Simulation summary

BN [P-6m2]; optPBE-vdW; atomic volume 9.2 Å³ per atom [experimental value: BN (F-43m): volume = 5.91 Å³/atom (diffraction)]
cubic Mg2FeH6 [Fm-3m, no. 225], V_Fe^{0} center, simulation box of 36 atoms; DFT (LDA) (remark: doubtful: the moment doesn't fit the electron count, so bands are partly filled on this k-mesh); theoretical width of the largest electronic gap close to E_F 0.563 eV; theoretical electronic gap between occupied and empty levels 0.000 eV
In3Al2P2As3 [Imm2], (100) surface, 6.2 Å film; DFT-HSE06; average nearest-neighbor distance ⟨d_NN⟩ 2.495 angstrom; separation of the film's two opposite outermost atomic planes 4.812 angstrom; shortest interatomic contact 2.356 angstrom
Cs2PdH4 [I4/mmm]; AM05; bulk modulus 11 GPa
orthorhombic Ta6Cr5Mn(001) surface [Immm, no. 71], film 19.4 angstroms in thickness; DFT-HSE06 (remark: doubtful: it includes the strain energy of another functional's geometry); surface formation energy 3.22 J m-2
Sc3CoAu2 [P4/mmm], Zn substituting for Au, 25% Zn; vdW-DF-cx (remark: doubtful); M_tot per cell 0.931 Bohr magnetons
orthorhombic TlTaSe3 [Pnma, no. 62]; DFT-HSE06; theoretical smallest direct gap 0.955 eV
hexagonal La2Zn6Ge3(10-10) surface [P-62m, no. 189], film 19.7 angstroms in thickness; DFT-PBEsol; WF 3.31 eV
orthorhombic SiTe [Cmc2_1, no. 36], 2D form, 3 ML; SCAN+rVV10; E_vac − E_CBM 3.94 eV
hexagonal CaCuSb [P6_3/mmc, no. 194], V_Ca^{0} center, simulation box of 24 atoms; DFT-r2SCAN; average outward relaxation of the first-neighbor shell around the defect -0.022 angstrom; maximum displacement of a host atom from its unrelaxed position 0.100 angstrom
CaMg2Pd9 [P4/mmm], Ni substituting for Pd (site 3 of 4), 1 in 18; DFT-r2SCAN; lattice parameter a 4.018 angstrom; lattice constant c 11.68 angstrom; average distance from the dopant site to its 12 nearest neighbors 2.730 angstrom; volumetric strain based on volume per atom -0.943 %
trigonal AgPdAl3 [P3m1, no. 156]; r2SCAN+SOC (remark: doubtful: it includes the strain energy of another functional's geometry); enthalpy of mixing ΔH_mix from the P-3m1 end members Ag2Al3 and Pd2Al3 -38.40 meV per atom
tetragonal Pt8Ni(001) surface [I4/mmm, no. 139], film 3.9 angstroms in thickness; DFT-PBEsol; density of states within about 0.2 eV of the Fermi energy 1.562 states/eV per atom; spin polarisation near the Fermi level -8.16 %; maximum atom-resolved spin moment 0.872 Bohr magnetons
monoclinic PtPdTe2Se2 [P2_1/c, no. 14], Cl_Se center, substituted fraction x = 1/8; optB88-vdW (remark: doubtful: it includes the strain energy of another functional's geometry); ΔE_sub -0.50 eV
orthorhombic Zn2TaN3 [Cmc2_1, no. 36]; MACE-MPA-0 (machine-learned potential); atomic volume 12.9 Å³ per atom
trigonal PdNi5(10-10) surface [P-3m1, no. 164], film 6.6 angstroms in thickness; r2SCAN+rVV10; density of states within about 0.2 eV of the Fermi energy 1.022 states/eV per atom; spin polarisation near the Fermi level -71.95 %; maximum atom-resolved spin moment 0.978 Bohr magnetons
tetragonal MgC2 [P4_2/mnm, no. 136], Nb_Mg center, substituted fraction x = 1/16; DFT-PBEsol; M_tot per cell 1 Bohr magnetons
tetragonal SrMg2InGe [I4mm, no. 107], Au_Mg center, substituted fraction x = 1/10; MACE-MPA-0 (machine-learned potential); ΔE_sub -0.35 eV
NbW [P4/nmm], neutral Nb-on-W antisite, 32-atom cell; DFT-r2SCAN; density of states within about 0.4 eV of the Fermi energy 0.703 states/eV per atom
cubic Cu3FeSe4 [P-43m, no. 215], V_Fe^{0} center, 32-atom host supercell, chemical potentials taken from the elemental phases; MACE-MPA-0 (machine-learned potential); energy of formation 1.91 eV
CrFePd6 [P4/mmm]; MACE-MPA-0 (machine-learned potential); elastic stiffness constant C44 106.7 GPa; largest normal-mode wavenumber at the simulation cell's Brillouin-zone center 204.8 cm-1; Poisson's ratio ν_H in the Hill approximation 0.299; v_L (polycrystal) 5.048 km/s; transverse elastic wave velocity in the polycrystal 2.703 km/s; Debye temperature from elastic constants 364.6 K
orthorhombic TaV5W6 [Immm, no. 71]; SevenNet-l3i5 (machine-learned potential); E_form -0.15 eV/atom
tetragonal AgHg2AlS4(100) surface [I-42m, no. 121], film 5.8 angstroms in thickness; HISS; ionisation energy 7.42 eV
monoclinic CaPbSn2Te3S [C2/m, no. 12]; DFT-r2SCAN; E_form -0.71 eV/atom
In7AlAs8 [R3m], neutral As vacancy (site 8 of 8), 48-atom cell; r2SCAN+D3(BJ)-ATM (remark: doubtful: the moment doesn't fit the electron count, so bands are partly filled on this k-mesh); M_tot per cell 0.875 Bohr magnetons; maximum atom-resolved spin moment 0.123 Bohr magnetons
monoclinic RbInPo [P2_1/m, no. 11]; PET-MAD-S 1.6 (machine-learned potential); atomic volume 41.6 Å³ per atom
triclinic ScSeS(100) surface [P-1, no. 2], film 11.2 angstroms in thickness; r2SCAN+SOC (remark: doubtful: it includes the strain energy of another functional's geometry); surface formation energy 0.69 J m-2
triclinic ordered CuAl0.75Ga0.25Se0.5Te1.5 [P1, no. 1]; MACE-MPA-0 (machine-learned potential); bulk modulus 48 GPa
tetragonal CaCo2P2(100) surface [P4/nmm, no. 129], film 7.7 angstroms in thickness; HISS; WF 4.00 eV
tetragonal K4OBr2(100) surface [I4/mmm, no. 139], film 5.1 angstroms in thickness; r2SCAN+D4; ionisation energy 2.67 eV
orthorhombic NiMoO4(110) surface [Cmcm, no. 63], film 9.4 angstroms in thickness; optB88-vdW (remark: doubtful: the run may have ended in a false, metastable or unconverged electronic or spin state); total magnetic moment per atom 0.50 μB/atom
SnSi5C6 [R3]; DFT-PBEsol; isotropic shear modulus μ (Hill approximation) 160.3 GPa; polycrystalline Young's modulus (Hill) 381.3 GPa; elastic stiffness constant C11 447.3 GPa; elastic stiffness constant C12 107.5 GPa